{"compound": "monoclinic Ag2Al2S5Zn", "space_group": "#8", "method": "PET-MAD-S 1.6 (machine-learned potential)", "E_form [eV/atom]": -0.92}
{"compound": "orthorhombic BaCuOS", "space_group": "#47", "system": "+0.75% [001] uniaxial strain", "method": "r²SCAN", "lattice parameter a [angstrom]": 4.125, "b lattice parameter [angstrom]": 4.354, "c [angstrom]": 4.485, "crystal density [g/cm^3]": 5.132, "avg. NN distance rNN [angstrom]": 2.399, "minimum first-shell distance around S [angstrom]": 2.177}
{"compound": "InHBr2", "space_group": "I4/mcm", "method": "r²SCAN", "G_VRH [GPa]": 6.18, "Hill-averaged Young's modulus [GPa]": 16.43, "elastic constant C11 [GPa]": 29.83, "elastic constant C12 [GPa]": 18.09, "elastic constant C13 [GPa]": 12.87}
{"compound": "rhombohedral PtS7Sn3Te", "space_group": "#160", "system": "under uniaxial strain of +3% in the [0001] direction, other dimensions fixed", "method": "PBEsol", "remark": "doubtful: two programs disagree under PBEsol", "me* [m0]": 1.37}
{"compound": "hexagonal Co7Ir", "space_group": "#187", "method": "MACE-MPA-0 (machine-learned potential)", "lowest zone-centre optic mode frequency (negative when imaginary) [1/cm]": 104.9}
{"compound": "NiCu", "space_group": "Pm-3m", "system": "on the lattice of IrCu", "method": "MS-B86bl", "density of states N(E) averaged over approximately EF ± 0.2 eV [states/eV per atom]": 1.034, "average vF [10⁵ m/s]": 3.276, "DOS spin polarization near EF [%]": -59.38, "largest local spin magnetic moment μ_spin [μ_B]": 0.517}
{"compound": "tetragonal C2MoSi", "space_group": "#115", "method": "PBEsol", "density of states N(E) averaged over approximately EF ± 0.2 eV [states/eV per atom]": 0.671, "average vF [10⁵ m/s]": 3.929}
{"compound": "cubic sulfur hexafluoride (SF6)", "space_group": "#229", "system": "at a pressure of 6 GPa", "method": "HSE06+D3", "calculated electronic band gap [eV]": 9.53}
{"compound": "W2Pt2AlCu", "space_group": "P21/m", "method": "mBEEF", "density of states N(E) averaged over approximately EF ± 0.4 eV [states/eV per atom]": 0.522}
{"compound": "tetragonal Ga2S2Te", "space_group": "#109", "system": "-0.5% [100] uniaxial strain", "method": "PBEsol", "calculated direct gap Eg,dir [eV]": 2.081}
{"compound": "monoclinic Ni3Si2Ta", "space_group": "#12", "method": "HISS", "calculated electronic band gap [eV]": 0.00}
{"compound": "trigonal N6S2TeTi6", "space_group": "#162", "method": "PBEsol", "elastic constant C33 [GPa]": 245.3, "elastic constant C44 [GPa]": 76.11, "VRH Poisson's ratio": 0.316, "longitudinal wave velocity of the polycrystalline aggregate [km/s]": 7.168, "aggregate shear-wave velocity VS [km/s]": 3.721, "θD from elastic constants [K]": 533.2}
{"compound": "tetragonal BeCdO2", "space_group": "#122", "method": "r2SCAN+SOC", "calculated electronic band gap [eV]": 1.92}
{"compound": "BaAgSb", "space_group": "P-6m2", "method": "PBEsol+D3(BJ)", "average volume per atom [Å^3/atom]": 28.9, "experiment": "BaAgSb (P63/mmc): volume = 30.99 Å³/atom (diffraction)"}
{"compound": "Co2Pt2Ni", "space_group": "Imm2", "system": "-2.25% biaxial strain in the (001) plane, other dimensions held", "method": "PBEsol", "net spin moment [μB per atom]": 0.95}
{"compound": "orthorhombic AgCdTi4", "space_group": "#59", "method": "GAM", "average volume per atom [Å^3/atom]": 18.3}
{"compound": "CrFeH", "space_group": "Pmma", "method": "RPA@PBEsol", "remark": "doubtful: it includes the strain energy of another functional's geometry", "E_form [eV/atom]": 0.10}
{"compound": "CaLaY2Te4", "space_group": "Imma", "system": "Imma order with 62% unlike pairs", "method": "PET-OMat-S (machine-learned potential)", "E_form [eV/atom]": -1.45}
{"compound": "orthorhombic ordered InAs0.4Sb0.6", "space_group": "#44", "method": "PET-OMAD-S (machine-learned potential)", "average volume per atom [Å^3/atom]": 31.9}
{"compound": "β-cesium tin bromide", "system": "under biaxial strain of +3% in the (001) plane", "method": "HSE06", "lattice parameter a [angstrom]": 8.454, "c [angstrom]": 5.823, "crystal density [g/cm^3]": 3.921, "avg. NN distance rNN [angstrom]": 3.160, "minimum first-shell distance around Cs [angstrom]": 3.973, "maximum distance from Cs to its first-shell neighbors [angstrom]": 4.227, "experiment": "unstrained CsSnBr3 (P4/mbm): a = 8.179, c = 5.819 Å (270 K, synchrotron X-ray powder diffraction)"}
{"compound": "tetragonal Ni8Pt", "space_group": "#139", "method": "r²SCAN", "calculated electronic band gap [eV]": 0.00}
{"compound": "monoclinic Co2Cu2Ni3", "space_group": "#12", "method": "MS1", "net spin moment [μB per atom]": 0.81}
{"compound": "monoclinic Au2CuSn4", "space_group": "#12", "system": "at a pressure of 1 GPa", "method": "GAM", "density of states N(E) averaged over approximately EF ± 0.2 eV [states/eV per atom]": 0.336}
{"compound": "SiMnSe4", "space_group": "C2/m", "method": "r2SCAN+rVV10", "Si-site bond length averaged over the 6 nearest neighbours [angstrom]": 2.457}
{"compound": "rhombohedral AgBr6MnSnTl", "space_group": "#146", "method": "optPBE-vdW", "energy at which optical absorption first reaches 10 per micrometre [eV]": 2.509, "reflectivity at 589 nm [%]": 22.20, "refractive index at 589 nm": 2.782, "extinction coefficient at 589 nm": 0.002, "refractive index at 193 nm": 1.438, "extinction coefficient at 193 nm": 1.202}
{"compound": "Al8C2S7O", "space_group": "Cm", "system": "+1.5% biaxial strain in the (010) plane, other dimensions held", "method": "r²SCAN", "me* [m0]": 0.34}
{"compound": "Pb2CdSnTe4", "space_group": "R3m", "system": "-1.5% uniaxial strain along [0001]", "method": "GW (G₀W₀@PBE)", "calculated direct gap Eg,dir [eV]": 0.810}
{"compound": "rhombohedral CuPd", "space_group": "#166", "method": "WC", "remark": "doubtful: it includes the strain energy of another functional's geometry", "E_form [eV/atom]": -0.08, "experiment": "CuPd (Pm-3m): formation enthalpy = -25.3 kJ/mol"}
{"compound": "B11 AuTi", "system": "-1.6% [001] uniaxial strain", "method": "r²SCAN", "average lateral strain [%]": 0.631}
{"compound": "Mg2Rh3Pt", "space_group": "R-3m", "system": "at 2.5 GPa", "method": "TASK", "density of states N(E) averaged over approximately EF ± 0.2 eV [states/eV per atom]": 0.539}
{"compound": "monoclinic AuI4Tl", "space_group": "#12", "system": "at a pressure of 2 GPa", "method": "TASK", "calculated direct gap Eg,dir [eV]": 0.657}
{"compound": "monoclinic ordered Zn0.5Hg0.5S", "space_group": "#11", "method": "r2SCAN+rVV10", "me* [m0]": 0.19}